Simulation summary

Compound  Space group  Case  Theory  Remark  Theoretical bandgap [eV]  experiment
wurtzite MgO  P63mc  +2.4% uniaxial strain along [0001], other dimensions held  GW (G0W0@PBE)  -  5.60  unstrained MgO (magnesia, Fm-3m): band gap = 7.8 eV
Li3Co2NiO6  C2/m  +1.6% biaxial strain in the (001) plane  DFT (r2SCAN)  doubtful: the run may have ended in a false, metastable or unconverged electronic or spin state  0.00  -
Al2PI  P-6m2  -  hybrid DFT (HSE06)  -  0.00  -
LaYGa2O6  P4/mmm  at 3 GPa  HSE06@PBE  doubtful: the pseudopotential, basis or grid may have caused an error  4.82  -
Ca2Ta2O7  Fd-3m  -  HSE06@PBE  -  4.32  -
WMo3SeTe7  -  ultrathin sheet  RPBE  -  0.00  -
rutile SnO2  P42/mnm  -  GLLB-SC  -  3.02  band gap = 3.5 eV (rutile)
PbSnSTe  P4/mmm  -  revPBE  -  0.00  -
hexagonal Fe3Sn  -  spins ferromagnetic  MS2  -  0.00  -
vaterite CaCO3 (Ama2 model)  -  at 2.5 GPa  GW (G0W0@PBE)  -  7.48  -
AuSn2  Fm-3m  on the lattice of IrSn2  DFT (r2SCAN)  -  0.00  unstrained AuSn2 (Pbca): band gap = 0 eV (a metal, no gap)
GeS  R3m  -1% uniaxial strain along [0001]  DFT (PBE)  -  0.49  unstrained GeS (phase not stated): band gap = 1.65 eV (direct)
CsPbFBr2  P4/mmm  -2.25% uniaxial strain along [110], other dimensions held  DFT (PBE)  -  1.87  -
Zn6WO8  Fm-3m  -  DFT (LDA)  -  0.00  -
Cd3SeTe2  C2  +3% biaxial strain in the (001) plane  vdW-DF-cx  -  0.00  -
antifluorite Rh2P  -  on the lattice of Rh2As  MS2  -  0.00  unstrained Rh2P (C1, Fm-3m): band gap = 0 eV (a metal, no gap)
ThRu3Si2  P6/mmm  +3% biaxial strain in the (11-20) plane, other dimensions held  DFT (r2SCAN)  -  0.00  -
SrLaInO4  I4mm  -  revPBE  -  2.99  -
PdCoSi2  P4/mmm  -  DFT (PBE)  -  0.00  -
PbGeP2  P3m1  -  PBE0  -  1.36  -
LiAgCSe3  Cc  -  DFT (PBEsol)  -  0.74  -
MoVS2Se2  P-6m2  -0.75% biaxial strain in the (0001) plane  PBE+D3(BJ)  -  0.00  -
BiScSTe2  R3m  -  PBE+D3(BJ)  -  0.00  -
Ru4GeSi3  R3  -4.5% biaxial strain in the (0001) plane  DFT (PBEsol)  -  0.00  -
CsLuCl4  R-3m  -  optB88-vdW  -  4.64  -
Na2In2GeS6  Cc  -  GLLB-SC  -  4.02  band gap = 3.17 eV (powder, 298 K, UV-vis diffuse reflectance)
NaCl  -  -  PBE0@PBE  -  7.08  band gap = 9.0 eV
HgZn3S2Te2  P3m1  -  LAK  -  0.51  -
GeSi3O8  Immm  -0.75% biaxial strain in the (001) plane  DFT (PBEsol)  -  3.95  -
ScGe2GaTe5  P3m1  on the lattice of ScGe2SbTe5  hybrid DFT (HSE06)  -  0.00  -
Sc2Ni2SnTe  R3m  -  GW (G0W0@PBE)  -  0.51  -
In5Al2P5Sb2  R3m  -  DFT (PBEsol)  -  0.00  -